DFT results

We ran DFT (PBE) on P-site Mg (MgP) (4-fold site) in a sheet of PTaC₂ (1 in 8) and found that its density of states within about 0.4 eV of the Fermi level is 0.283 states/eV per atom.
When HfZrN₂(112̄0) (space group P6̄m2, no. 187) (7.9 Å film) is calculated with DFT (PBE), the work function is 3.83 eV.
When an ultrathin sheet of Ga₄Se₃S (space group Cm, no. 8) (2 layers) is calculated with DFT-LDA (remark: doubtful), the electron affinity is 3.89 eV.
When Si₄Sn₃Ge (space group P4̄3m, no. 215) is calculated with PET-OMAD-S (machine-learned potential), the longitudinal speed of sound in a polycrystal is 4.856 km/s, the transverse speed of sound in a polycrystal is 2.693 km/s and the elastic Debye temperature is 303.9 K.
When orthorhombic zinc silicon nitride(100) (5.3 Å film) is calculated with PBE+D3(BJ), the electron affinity is 3.02 eV.
When the (001) surface plane of PdSi (palladium monosilicide) (space group P2₁3, no. 198) (4.9 Å film) is calculated with WC (remark: doubtful: it includes the strain energy of another functional's geometry), the surface energy is 0.95 J/m2.
When a neutral N-site vacancy (VN) (2-fold site) in Na₂LiN₃O₆ (space group Cm, no. 8) (24-atom cell, from the pure elements) is calculated with DFT (PBEsol), the formation energy is 1.46 eV.
Experimentally, CdGa2Se4 (I-4) has a volume of 25.28 Å³/atom (diffraction). We ran DFT-LDA on defect chalcopyrite cadmium gallium selenide and found that its volume is 24.6 Å³/atom.
When the (001) surface of AuCuSn2 (space group Pnnm) (6.6 Å film) is calculated with DFT (PBE), the surface energy is 0.73 J/m2.
When a neutral Si vacancy (site 4 of 4) in Si (space group P-1) (32-atom cell, from the pure elements) is calculated with DFT (PBEsol), the formation energy is 2.56 eV.
We ran HSE06 hybrid DFT on the (11-20) surface of KSbO3 (space group R-3) (11.0 Å film) and found that its theoretical smallest direct gap is 3.905 eV.
When V₂MnFe(110) (space group P4/mmm, no. 123) (8.0 Å film) is calculated with BLYP (remark: doubtful: it includes the strain energy of another functional's geometry), the surface energy is 2.19 J/m2.